Calculated properties

Q: What does PBE+D3 give for SrSbP in P4/nmm, #129?
A: The V/N is 29.1 Å³ per atom.

Task: estimate the MACE-MPA-0 (machine-learned potential) result for Sn<sub>3</sub>PbBa<sub>2</sub>O<sub>9</sub> in P4/mmm, #123 (+2% uniaxial strain along [100]).
Answer: V/N 14.6 Å³ per atom

Task: estimate the r2SCAN meta-GGA result for CaK<sub>2</sub>SiO<sub>4</sub> in I-42m, #121.
Answer: V/N 16.3 Å³ per atom

Q: What does r2SCAN meta-GGA give for In<sub>2</sub>Sc<sub>6</sub>CN in Fm-3m, #225?
A: The V/N is 18.2 Å³ per atom.

Task: estimate the r2SCAN meta-GGA result for ZrHf<sub>2</sub>Sr<sub>3</sub>O<sub>9</sub> in P4/mmm, #123 (+3% biaxial strain in the (001) plane).
Answer: V/N 14.7 Å³ per atom

As measured, Al2RhLi (Fm-3m) has a volume of 13.35 Å³/atom (diffraction).
Q: What does WC give for Al<sub>2</sub>RhLi in Fm-3m, #225?
A: The V/N is 13.6 Å³ per atom.

Q: What does SevenNet-l3i5+D3(BJ) (machine-learned potential) give for Sn3GeO8 in Immm?
A: The V/N is 11.7 Å³ per atom.

Measurements on Zn2La (Imma) at ambient pressure find a volume of 23.00 Å³/atom (diffraction).
Q: What does r2SCAN meta-GGA give for Zn<sub>2</sub>La in Imma, #74 (at 2 GPa)?
A: The V/N is 21.2 Å³ per atom.

Task: estimate the vdW-DF-cx result for CdSnS<sub>2</sub> in P4mm, #99.
Answer: V/N 23.4 Å³ per atom

Q: What does PET-OMAD-S (machine-learned potential) give for Pb<sub>4</sub>HgRh in I422, #97 (-0.75% uniaxial strain along [100])?
A: The V/N is 24.5 Å³ per atom.

Q: What does DFT (PBEsol) give for Au4Ag in C2/m (+0.5% uniaxial strain along [010])?
A: The V/N is 16.9 Å³ per atom.

Q: What does revPBE give for TiZr<sub>3</sub>O<sub>8</sub> in P-4m2, #115 (at 10 GPa)?
A: The V/N is 10.8 Å³ per atom.

When unstrained NbOCl3 (P42/mnm) is measured, the volume is 23.40 Å³/atom (diffraction).
Q: What does PET-OMAD-S+D3(BJ) (machine-learned potential) give for NbOCl<sub>3</sub> in P4<sub>2</sub>/mnm, #136 (-1.2% biaxial strain in the (001) plane)?
A: The V/N is 21.0 Å³ per atom.

Q: What does SevenNet-0 (machine-learned potential) give for MgCdZn2S4 in P3m1 (-1% biaxial strain in the (0001) plane)?
A: The V/N is 22.1 Å³ per atom.

Task: estimate the DFT (PBEsol) result for Mg3Sb2As2P2 in Cmm2.
Answer: V/N 26.5 Å³ per atom

Q: What does DFT (PBE) give for ZnPbRb<sub>2</sub>Br<sub>6</sub> in P4/mmm, #123 (at 1.5 GPa)?
A: The V/N is 34.7 Å³ per atom.

Task: estimate the DFT (PBEsol) result for CoGe<sub>2</sub> in Cmce, #64.
Answer: V/N 14.0 Å³ per atom

Q: What does MACE-MPA-0 (machine-learned potential) give for ZnPb<sub>3</sub>Te<sub>4</sub> in R-3m, #166?
A: The V/N is 32.2 Å³ per atom.

When unstrained FeNi3 (Pm-3m) is measured, the volume is 11.14 Å³/atom (diffraction).
Task: estimate the EAM (force field) result for FeNi<sub>3</sub> in R-3m, #166 (+2% biaxial strain in the (0001) plane).
Answer: V/N 11.4 Å³ per atom

Q: What does MACE-MPA-0 (machine-learned potential) give for Fe2CoPt3Ni2 in Pmm2?
A: The V/N is 13.2 Å³ per atom.

Task: estimate the DFT (PBEsol) result for TiBiFe2O6 in R3.
Answer: V/N 11.3 Å³ per atom

Q: What does DFT (PBEsol) give for ZnMgO<sub>2</sub> in I4<sub>1</sub>/amd, #141 (+1% uniaxial strain along [100])?
A: The V/N is 9.6 Å³ per atom.

Task: estimate the r2SCAN meta-GGA result for WPt3 in I4/mmm (-0.75% biaxial strain in the (001) plane).
Answer: V/N 15.1 Å³ per atom

Experimentally, unstrained ZnCu2GeSe4 (I-42m) has a volume of 21.73 Å³/atom (diffraction).
Task: estimate the DFT-LDA result for ZnCu<sub>2</sub>GeSe<sub>4</sub> in I-4, #82 (-1.5% biaxial strain in the (100) plane).
Answer: V/N 20.4 Å³ per atom